DFT results

With optB88-vdW+SOC, we obtain for Fe₂CoPd₃ (P2/m) a computed VBM–CBM gap of 0.00 eV.

With HSE, we obtain for SrGeP2O8 (C2/m) a computed VBM–CBM gap of 6.48 eV.

With HSE, we obtain for MoOs₃ (Pmmn) (at the lattice parameters of CrOs₃) a computed VBM–CBM gap of 0.00 eV.

Calculations on double perovskite Sr₂CoNbO₆ (Fm3̄m) with CAM-B3LYP yield a computed VBM–CBM gap of 6.85 eV.

Calculations on Ga3AlPAs3 (Pmm2) with r²SCAN yield a computed VBM–CBM gap of 1.47 eV.

Calculations on Pb4Si7C (Pm) with SG4 yield a computed VBM–CBM gap of 0.00 eV.

With HSE, we obtain for GdNi4In (F-43m) (on the lattice of UNi4In) (remark: doubtful) a computed VBM–CBM gap of 0.00 eV.

Calculations on HfZr₂Ni₄Ge₄ (Immm) (uniaxial strain ∥ [100]: +1%, transverse dimensions constant) with r²SCAN yield a computed VBM–CBM gap of 0.00 eV.

With r²SCAN, we obtain for Zr2PtNiSi4 (Pm) (+3% biaxial strain in the (100) plane, other dimensions held) a computed VBM–CBM gap of 0.00 eV.

Calculations on In₄N₂PAs (Cm) with WC yield a computed VBM–CBM gap of 0.00 eV.

With TASK, we obtain for C₁₀H₁₂N₂O₄ (P1̄) a computed VBM–CBM gap of 4.98 eV.

Calculations on ytterbium oxysulfide (P3̄m1) (under 12 GPa pressure) with r²SCAN+rVV10 (remark: 4f levels left out) yield a computed VBM–CBM gap of 3.63 eV.

With DD-r²SCANH, we obtain for α-CF4 (C2/c) (at 1 GPa) a computed VBM–CBM gap of 17.26 eV.

Experimentally, C (phase not stated) at ambient pressure has a band gap of 5.4 eV. Calculations on rhombohedral graphite (carbon) (under 8 GPa pressure) with GFN1-xTB (tight binding) yield a computed VBM–CBM gap of 0.00 eV.

With N12, we obtain for CsLaSTe (R3m) ((0001) in-plane biaxial strain of -2.4%) a computed VBM–CBM gap of 1.55 eV.

Calculations on GaAl₃B₂N₆ (P3m1) (under 10 GPa pressure) with r²SCAN yield a computed VBM–CBM gap of 4.34 eV.

Calculations on LiAg₂VS₃Se (Cm) with HSE yield a computed VBM–CBM gap of 1.67 eV.

In the lab, unstrained TaSe2 (2H, P63/mmc) shows a band gap of 0 eV (a metal, no gap). With r²SCAN+D3(BJ), we obtain for TaSe2 (Fmm2) (+2% biaxial strain in the (010) plane) a computed VBM–CBM gap of 0.00 eV.

With rev-vdW-DF2, we obtain for VSn₂Se₆ (C2/m) (uniaxial strain ∥ [010]: +3%, transverse dimensions constant) a computed VBM–CBM gap of 0.00 eV.

Calculations on Pd₅AuAgIn₅ (Cm) ((100) plane strained biaxially by +1%, remaining dimensions unchanged) with WC yield a computed VBM–CBM gap of 0.00 eV.

Calculations on MgV2O5 (Cmcm) (at 12 GPa) with HSE yield a computed VBM–CBM gap of 3.40 eV.

With HSE12, we obtain for Hg₂Mg₃S₄Se (R3m) a computed VBM–CBM gap of 1.81 eV.

Measurements on SrFeO3 (Pm-3m) find a band gap of 0.0 eV (film, ellipsometry). Calculations on cubic perovskite strontium ferrate(IV) ((001) in-plane biaxial strain of +2%) with rSCAN yield a computed VBM–CBM gap of 0.00 eV.

With HSE, we obtain for MnNi₆ (C2/m) (at the lattice parameters of MnFe₆) a computed VBM–CBM gap of 0.00 eV.

Calculations on Hf₂SnSiO₈ (Imm2) with GW (G₀W₀@PBE) yield a computed VBM–CBM gap of 4.26 eV.

Experiment gives unstrained Si3N4 (cubic spinel, Fd-3m) a band gap of 4.8 eV (powder, soft X-ray absorption and emission spectroscopy). With r²SCAN0, we obtain for cubic silicon nitride (uniaxial strain ∥ [110]: +1.6%, transverse dimensions constant) a computed VBM–CBM gap of 5.67 eV.

With revM06, we obtain for ZnInGaSe₃Te (P1) (+2.4% [100] uniaxial strain) a computed VBM–CBM gap of 3.41 eV.

With HSE, we obtain for Zr5Ta (P-62m) a computed VBM–CBM gap of 0.00 eV.

Measurements on GaTe0.5Se0.5 (alloy, monoclinic, C2/m) find a band gap of 1.8 eV (nanostructure, photoluminescence). Calculations on Ga₂TeSe (P6₃mc) ((0001) in-plane biaxial strain of -0.8%) with r²SCAN+D3(BJ) yield a computed VBM–CBM gap of 0.95 eV.

With r²SCAN, we obtain for Ni₃S (C2/m) (under 10 GPa pressure) a computed VBM–CBM gap of 0.00 eV.

With HSE, we obtain for LaIrCoSi₂ (I4̄m2) a computed VBM–CBM gap of 0.00 eV.

Calculations on copper monosulfide (P6₃/mmc) with HSE yield a computed VBM–CBM gap of 0.00 eV.